Nb₆AlSn intermetallic (Pm-3, no. 200) by r²SCAN → shear modulus of elasticity 45 GPa, Young's modulus E 124 GPa
Co4Rh2O9 (P-3c1) by r²SCAN → shear modulus of elasticity 146 GPa, Young's modulus E 371 GPa
Ni₃CdZn₂Al₁₂ intermetallic (P4/mmm, no. 123) by GGA-PBEsol → shear modulus of elasticity 54 GPa, Young's modulus E 136 GPa
Be1 Cu2 O4 Si1 (Pc, no. 7) by r²SCAN → shear modulus of elasticity 53 GPa, Young's modulus E 143 GPa
calcium aluminum carbide CaAl₂C₂ (P-3m1, no. 164) by r²SCAN → shear modulus of elasticity 117 GPa, Young's modulus E 271 GPa
As1 Ga2 Ge1 (P-4m2, no. 115) by r²SCAN → shear modulus of elasticity 29 GPa, Young's modulus E 76 GPa
lithium chromite (Pnma, no. 62) by r2SCAN+rVV10 → shear modulus of elasticity 112 GPa, Young's modulus E 276 GPa
BaIr₄Be₄ intermetallic (P4₂/n, no. 86) by r²SCAN → shear modulus of elasticity 62 GPa, Young's modulus E 163 GPa
Al3 B1 C7 Zr6 (R3m, no. 160) by r²SCAN → shear modulus of elasticity 151 GPa, Young's modulus E 364 GPa
Bi4CuGeIr7Te3Se8 (R3) by r²SCAN → shear modulus of elasticity 70 GPa, Young's modulus E 176 GPa
B1 C9 Li2 (Amm2, no. 38) by r²SCAN → shear modulus of elasticity 118 GPa, Young's modulus E 283 GPa
magnesium nickel oxide Mg₇NiO₈ (P4/nmm, no. 129) by r2SCAN+U → shear modulus of elasticity 131 GPa, Young's modulus E 313 GPa
Cu3 Li2 Na3 O12 Ti4 (C2/m, no. 12) by r2SCAN+U → shear modulus of elasticity 54 GPa, Young's modulus E 141 GPa
Lu2RhIr (Fm-3m) by LDA → shear modulus of elasticity 53 GPa, Young's modulus E 144 GPa
cesium copper vanadium oxide Cs₁₂Cu₅V₆O₂₄ (C2/m, no. 12) by r2SCAN+U → shear modulus of elasticity 6 GPa, Young's modulus E 16 GPa
B2 Hf1 Os1 Re1 Ta2 (Amm2, no. 38) by r²SCAN → shear modulus of elasticity 186 GPa, Young's modulus E 458 GPa
La1 Lu1 O5 S2 Ti2 (I4mm, no. 107) by r²SCAN → shear modulus of elasticity 63 GPa, Young's modulus E 165 GPa
zinc indium tin nitride Zn₃In₈Sn₃N₁₄ (P2₁, no. 4) by r2SCAN+rVV10 → shear modulus of elasticity 60 GPa, Young's modulus E 159 GPa
ZrCuSiAs-type LaZnAsO (P4/nmm) by r²SCAN → shear modulus of elasticity 42 GPa, Young's modulus E 106 GPa
hafnium tantalum boride HfTa₃B₈ (P6/mmm, no. 191) by r²SCAN → shear modulus of elasticity 222 GPa, Young's modulus E 535 GPa
C49 TiSi2 (Cmcm) by r²SCAN → shear modulus of elasticity 115 GPa, Young's modulus E 270 GPa; vs lab value: TiSi2 (C49, Cmcm): Young's modulus 142 GPa (film, wafer curvature); TiSi2 (Fddd): shear modulus 116.9 GPa (single crystal, Hill average of Nakamura's measured elastic constants)
pyrophyllite dehydroxylate (Al₂Si₄O₁₁) by r2SCAN+D4 → shear modulus of elasticity 37 GPa, Young's modulus E 90 GPa
strontium iridium oxide Sr₃Ir₂O₈ (P-62c, no. 190) by r²SCAN → shear modulus of elasticity 53 GPa, Young's modulus E 137 GPa
protactinium germanide PaGe (Fm-3m, no. 225) by GGA-PBEsol → shear modulus of elasticity 51 GPa, Young's modulus E 134 GPa